DFT results

Within r2SCAN meta-GGA, the (100) surface of Ga2AlPAs2 (space group I-4m2) (4.0 Å film) is found to have an ionization potential of 5.69 eV.
Within WC, a 2D slab of monoclinic HfSnSe3Te (space group Cm) (2 monolayers) (remark: doubtful) is found to have a work function of 5.14 eV.
tetragonal CaSnO2 (space group P4mm) was studied in DFT (PBEsol), where its shear modulus (Hill average) equals 11.83 GPa, its Young's modulus (Hill average) equals 31.77 GPa, its elastic constant C11 equals 75.87 GPa, its elastic constant C12 equals 73.50 GPa, its elastic constant C13 equals 18.80 GPa and its elastic constant C33 equals 23.48 GPa.
A neutral O vacancy in Ba2WReO6 (space group Fm-3m) (30-atom cell, from the pure elements) was studied in DFT (PBEsol) (remark: doubtful), where its defect formation energy equals 5.37 eV.
Within r2SCAN+D3(BJ), the (010) surface of Ga3AlN2P2 (space group Cm) (5.3 Å film) is found to have an electron affinity of 4.32 eV.
A sheet of InTe was studied in DFT (PBEsol), where its electron affinity equals 3.84 eV.
Within DFT-LDA, the (11-20) rhombohedral ordered Sc0.75Al0.25N surface (space group R-3m) (7.8 Å thick layer) is found to have a theoretical band gap of 0.15 eV.
A 2D slab of tetragonal SnCuO2 (space group P4mm) (1-layer-thick film) was studied in DFT-LDA (remark: doubtful), where its density of states within about 0.2 eV of the Fermi level equals 0.244 states/eV per atom.
A 2D slab of rhombohedral ordered In0.5Ga0.5S (space group R3m) (2 monolayers) was studied in PBE+D3(BJ) (remark: doubtful), where its ionization potential equals 5.69 eV.
A 2D slab of rhombohedral BiSbSeTe2 (space group R3m) (2 monolayers) was studied in RPBE+D3 (remark: doubtful: differences from other cells or methods may come from unequal k-meshes, smearings or other settings), where its mean electron mass equals 0.09 electron masses.
trigonal InGaAlSb3 (space group P3m1) was studied in DFT (PBE), where its theoretical band gap equals 0.00 eV.
A neutral vacancy on the Y sublattice in rhombohedral YInO3 (space group R32) (cell size N_atoms = 30) was studied in r2SCAN meta-GGA, where its net spin moment of the cell equals 3 μB and its largest spin moment on one atom equals 0.665 μB.
Within r2SCAN+rVV10, Ag substituting for Mg in rhombohedral MgIn2Se4 (space group R-3m) (1/4 substitution) (remark: doubtful: it includes the strain energy of another functional's geometry) is found to have a substitution energy of 3.32 eV.
A 2D slab of Sb4S3SeTe2 was studied in DFT (PBEsol), where its lattice constant a equals 4.015 Å, its lattice constant b equals 6.942 Å and its height between the outermost atoms equals 6.947 Å.
A neutral vacancy on the O sublattice in cubic Ba2NaOsO6 (space group Fm-3m) (30-site supercell, all Δμ = 0 relative to the elemental phases) was studied in r2SCAN meta-GGA (remark: doubtful: it includes the strain energy of another functional's geometry), where its defect formation energy equals 2.56 eV.
the (110) tetragonal Sc2AlN3 surface (space group I4/mmm) (11.0 Å thick layer) was studied in DFT (PBE), where its mean distance to the nearest neighbour equals 2.083 Å, its distance between the film's outermost nuclei equals 8.824 Å and its shortest distance between two atoms equals 2.007 Å.
Within DFT-LDA, the (11-20) surface of KCrS2 (space group R-3m) (7.2 Å film) is found to have a largest spin moment on one atom of 3.113 μB.
the (100) monoclinic Sc4O3Se2S surface (space group C2) (8.8 Å thick layer) was studied in r2SCAN+D3(BJ) (remark: doubtful: the cells may differ in a second way, such as a distortion that only some of them made, so their differences needn't come from the stated change), where its ionization potential equals 6.09 eV.
monoclinic In3Al2GaS2Se4 (space group Cm) was studied in SevenNet-l3i5+D3(BJ) (machine-learned potential), where its energy of formation equals -0.58 eV per atom.
Within PET-MAD-S 1.6+D3(BJ) (machine-learned potential), the (11-20) surface of In3PAsSb (space group P3m1) (4.4 Å film) is found to have a surface energy of 0.56 J/m².
the (0001) D019 Fe3Ga surface (6.2 Å thick layer) was studied in DFT (PBEsol), where its density of states within about 0.2 eV of the Fermi level equals 1.048 states/eV per atom, its spin polarisation near the Fermi level equals -38.72 % and its largest spin moment on one atom equals 2.359 μB.
Within DFT (PBEsol), the (010) monoclinic Li4SiGeO6 surface (space group Cm) (14.2 Å thick layer) is found to have a mean distance to the nearest neighbour of 1.749 Å, a distance between the film's outermost nuclei of 12.60 Å and a shortest distance between two atoms of 1.601 Å.
Within RPBE, tetragonal BaCu3Ga4 (space group P4/mmm) is found to have a density of states within about 0.4 eV of the Fermi level of 0.454 states/eV per atom.
the (110) monoclinic ordered Hf0.5Ti0.5O2 surface (space group C2/m) (3.6 Å thick layer) was studied in PBE+U (remark: doubtful: it includes the strain energy of another functional's geometry), where its surface energy equals 0.63 J/m².
As measured, MnTe (P63/mmc) has a work function of 5.14 eV (film, UPS). the (10-10) hexagonal MnTe surface (3.7 Å thick layer) was studied in DFT (PBE) (remark: not the ground state), where its work function equals 4.53 eV.
The (11-20) surface of In4AlP3As2 (space group R3m) (8.3 Å film) was studied in DFT (PBE), where its electron affinity equals 3.90 eV.
Experimentally, HgIn2S4 (Fd-3m) has a band gap of 2.0 eV (spinel). Within DFT (PBE), cubic HgIn2S4 (space group Fd-3m) (remark: doubtful) is found to have a theoretical band gap of 0.31 eV.
Experiment gives BaTe (Fm-3m) a volume of 42.62 Å³/atom (diffraction). Within PET-MAD-S 1.6 (machine-learned potential), rock-salt BaTe (space group Fm-3m) is found to have a volume of 43.7 Å³ per atom.
Within MACE-MPA-0 (machine-learned potential), a neutral Zn vacancy (site 2 of 2) in MgZn3O4 (space group I-42m) (32-atom cell, from the pure elements) is found to have a defect formation energy of 4.50 eV.
Within MACE-MPA-0 (machine-learned potential), rhombohedral LiGaAsI (space group R3m) is found to have an energy of formation of -0.67 eV per atom.
Within r2SCAN meta-GGA, orthorhombic W2CrMoO12 (space group Imm2) is found to have a density of 5.300 g/cm³, a mean distance to the nearest neighbour of 1.767 Å, a lattice constant a of 7.346 Å, a lattice constant b of 7.369 Å, a lattice constant c of 8.191 Å and a mean distance from Mo to its 5 nearest neighbours of 1.854 Å.
monoclinic Ni4Pt2GeSi5 (space group Pm) was studied in DFT (PBE), where its volume equals 13.1 Å³ per atom.